First-principles data

When trigonal Sn2Bi2Te5 (P-3m1) is calculated with r2SCAN+rVV10, the bulk elastic modulus is 30 GPa. When orthorhombic Ir5Mo3 (Amm2) is calculated with r2SCAN meta-GGA, the bulk elastic modulus is 348 GPa. We ran r2SCAN meta-GGA on monoclinic Mo2As3 (C2/m) and found that its bulk elastic modulus is 125 GPa. When monoclinic PtLa6P2S3 (C2/m) is calculated with r2SCAN+rVV10, the bulk elastic modulus is 79 GPa. When orthorhombic Co2Ti3Si3 (Cmcm) is calculated with r2SCAN meta-GGA, the bulk elastic modulus is 172 GPa. When rhombohedral PbSb2Te4 (R-3m) is calculated with r2SCAN+rVV10, the bulk elastic modulus is 33 GPa. When cubic Pd3Hf3Sb4 (I-43d) is calculated with r2SCAN meta-GGA, the bulk elastic modulus is 128 GPa. When hexagonal AgMgLa (P-62m) is calculated with r2SCAN meta-GGA, the bulk elastic modulus is 50 GPa. When CaMgCo2F8 (Cmmm) is calculated with r2SCAN+U, the bulk elastic modulus is 99 GPa. When monoclinic WTi (P2_1/m) is calculated with r2SCAN meta-GGA, the bulk elastic modulus is 199 GPa. When orthorhombic Zr2YLaO7 (Imma) is calculated with r2SCAN meta-GGA, the bulk elastic modulus is 173 GPa. We ran r2SCAN meta-GGA on tetragonal Zn2NiCo (I4/mmm) and found that its bulk elastic modulus is 153 GPa. We ran r2SCAN+U on monoclinic NiWO4 (nickel tungstate) (P2_1/c) and found that its bulk elastic modulus is 190 GPa. Experimentally, NiWO4 (monoclinic wolframite, P2/c) has a bulk modulus of 137 GPa (powder, high-pressure synchrotron XRD). We ran r2SCAN meta-GGA on orthorhombic AlMoZr (Imma) and found that its bulk elastic modulus is 154 GPa. When monoclinic Mg3LaGe2 (C2/m) is calculated with r2SCAN meta-GGA, the bulk elastic modulus is 58 GPa. We ran r2SCAN meta-GGA on TiTa6W5 (Immm) and found that its bulk elastic modulus is 238 GPa. We ran r2SCAN+rVV10 on rhombohedral TiBi3Ag3Se8 (R-3m) and found that its bulk elastic modulus is 58 GPa. When orthorhombic Y3O2F5 (Pnma) is calculated with r2SCAN meta-GGA, the bulk elastic modulus is 109 GPa. When tetragonal CuNbGeSi (P4/nmm) is calculated with r2SCAN meta-GGA, the bulk elastic modulus is 163 GPa. When ZrTi4Rh (C2/m) is calculated with r2SCAN meta-GGA, the bulk elastic modulus is 127 GPa. We ran r2SCAN meta-GGA on tetragonal SnMoTi (I4/mmm) and found that its bulk elastic modulus is 127 GPa. We ran r2SCAN+rVV10 on trigonal MoWTeSe2S (P3m1) and found that its bulk elastic modulus is 51 GPa. We ran r2SCAN meta-GGA on orthorhombic Pt8Mn (Immm) and found that its bulk elastic modulus is 251 GPa. When orthorhombic IrRh4Mo (Cmmm) is calculated with r2SCAN meta-GGA, the bulk elastic modulus is 293 GPa.